Within DFT-PBEsol, Zr substituting for Nb in Ti3NbAl2C2 [P3m1] (1 in 4) is found to have a density of states within about 0.4 eV of the Fermi level of 0.399 states/eV per atom.
Within WC, Zr incorporated on the Cu sublattice (Zr_{Cu}) in roquesite (InCuS2) (1/8 substitution) (remark: doubtful: it includes the strain energy of another functional's geometry) is found to have a substitution energy of 0.52 eV.
Within hybrid DFT (HSE06), a free-standing 2D crystal of monoclinic Ge2SeTe [#11] (layer count 2) is found to have an ionization energy of 4.37 eV.
Measurements on undoped BN (3-layer polytype, R3m) find an optical gap of 5.95 eV (8 K, micro-photoluminescence). C incorporated on the N sublattice (C_{N}) in rhombohedral BN (1/32 substitution) was studied in hybrid DFT (HSE06), where its calculated widest gap near the Fermi level equals 2.956 eV, its calculated gap between filled and empty levels equals 1.944 eV, its net spin moment of the cell equals 1 μB and its largest spin moment on one atom equals 0.284 μB.
the monoclinic ZnNi8Ir2(100) surface [#12] (12.2 Å thick) was studied in optB88-vdW, where its work function equals 4.77 eV.
Within MACE-MPA-0+D3(BJ) (machine-learned potential), the neutral Sn self-interstitial (Sn_{i}) in monoclinic SnTi2ZrS8 [#10] (24 atoms per supercell, pure elements as reference) is found to have a formation energy of -0.20 eV.
Within hybrid DFT (HSE06), a neutral Te monovacancy (V_{Te}) in orthorhombic Zn2CdSTe2 [#21] (24 atoms per supercell, pure elements as reference) (remark: doubtful: it includes the strain energy of another functional's geometry) is found to have a formation energy of 2.03 eV.
Nb incorporated on the As sublattice (Nb_{As}) in trigonal Ge2As2Te5 [#164] (1/8 substitution) was studied in hybrid DFT (HSE06), where its net spin moment of the cell equals 2 μB and its largest spin moment on one atom equals 1.485 μB.
cubic RhNaRb2F6 [#225] was studied in N12, where its calculated band gap equals 2.07 eV.
Within DD-RSH-CAM, neutral S on the Pt site (S_{Pt}) in trigonal PtTiHfS6 [#156] (36-atom supercell) is found to have a calculated gap between filled and empty levels of 0.570 eV.
Within DFT-PBEsol, a neutral B monovacancy (V_{B}) in monoclinic CuRaB2O5 [#5] (27-atom supercell) is found to have a net spin moment of the cell of 4 μB and a largest spin moment on one atom of 0.729 μB.
Within MACE-MPA-0 (machine-learned potential), tetragonal Ni4TaP2 [#136] is found to have an elastic constant C44 of 89.32 GPa, a Poisson's ratio (Hill average) of 0.325, a longitudinal speed of sound in a polycrystal of 5.603 km/s, a transverse speed of sound in a polycrystal of 2.852 km/s and an elastic Debye temperature of 416.9 K.